DFT results

At the HSE06 level, ZrTl2Ga (space group Fmmm, #69) shows a V/N of 21.7 Å³ per atom.
According to PBEsol, HfNi4P2 (space group P4_2/mnm, #136) has a V/N of 11.8 Å³ per atom.
According to MS0, Tl2AlGaSe4 (space group I-42m, #121) has a V/N of 27.0 Å³ per atom.
At the PET-MAD-S 1.6 (machine-learned potential) level, Ga5ScN6 (space group C2/m, #12) shows a V/N of 9.7 Å³ per atom.
At the PBEsol level, KInIBr2 (space group P1, #1) shows a V/N of 37.5 Å³ per atom.
According to SevenNet-0+D3(BJ) (machine-learned potential), Ca4H2F2BrCl3 (space group Fmm2) has a V/N of 17.2 Å³ per atom.
At the r2SCAN+D3(BJ) level, ScAl2Si (space group I-4m2) shows a V/N of 16.1 Å³ per atom.
At the PBEsol level, CuSi2P3 (space group Cm, #8) shows a V/N of 17.7 Å³ per atom.
At the PBEsol level, Cd2TeSe (space group P-4m2, #115) shows a V/N of 30.9 Å³ per atom.
At the PBEsol level, Pd8Ag (space group I4/mmm, #139) shows a V/N of 14.7 Å³ per atom.
At the WC level, Ba4GaGe7 (space group P-6m2) shows a V/N of 27.4 Å³ per atom.
At the MACE-MPA-0 (machine-learned potential) level, YMnSiN (space group P4/nmm, #129) shows a V/N of 14.0 Å³ per atom.
At the PBEsol level, Rb3CoH6 (space group Fm-3m, #225) shows a V/N of 14.9 Å³ per atom.
At the SCAN level, FeSi (space group Pm-3m, #221) shows a V/N of 10.0 Å³ per atom.
When K2O (Fm-3m) is measured, the volume is 22.22 Å³/atom (diffraction). According to B3PW91, K2O (space group P-3m1, #164) has a V/N of 33.7 Å³ per atom.
According to MACE-MPA-0 (machine-learned potential), IrIn2BiO8 (space group Cmmm) (remark: not the ground state) has a V/N of 13.2 Å³ per atom.
At the SevenNet-l3i5 (machine-learned potential) level, Au4Ag3CdIn (space group Cm, #8) shows a V/N of 18.8 Å³ per atom.
At the r2SCAN+rVV10 level, La6NiSn2 (space group Fm-3m, #225) shows a V/N of 30.4 Å³ per atom.
According to rVV10, Bi4Sb2Se4Te5 (space group Cm, #8) has a V/N of 32.9 Å³ per atom.
At the GAM level, Zr4Ir4FeCoNi2Al4 (space group I-42m, #121) (remark: doubtful) shows a V/N of 15.3 Å³ per atom.
At the LDA level, Zr2PS2 (space group R-3m, #166) shows a V/N of 19.7 Å³ per atom.
At the SG4 level, La5CoSn (space group P4/mmm, #123) shows a V/N of 27.9 Å³ per atom.
According to r2SCAN, Ba8Sn3GeP8 (space group P1, #1) has a V/N of 31.6 Å³ per atom.
According to PBEsol, Pd3AgAu4In4 (space group P3m1, #156) has a V/N of 17.5 Å³ per atom.
According to PBEsol, InGa3PBi3 (space group Amm2, #38) has a V/N of 29.9 Å³ per atom.
At the r2SCAN+rVV10 level, ZrTiCoNiGe2 (space group Pm, #6) shows a V/N of 14.5 Å³ per atom.
According to MACE-MPA-0 (machine-learned potential), RhWO5 (space group Pmma, #51) has a V/N of 12.0 Å³ per atom.
According to PBEsol, LaYO3 (space group P6/mmm, #191) has a V/N of 20.2 Å³ per atom.
According to HISS, LaScZnIn (space group P4_2/mmc, #131) has a V/N of 25.5 Å³ per atom.
According to rVV10, In7GaSe5S3 (space group Pm, #6) has a V/N of 28.8 Å³ per atom.
According to MACE-MPA-0 (machine-learned potential), In5GaSb6 (space group C2, #5) has a V/N of 35.0 Å³ per atom.
According to PBEsol, FePt2 (space group I41/amd) has a V/N of 14.0 Å³ per atom.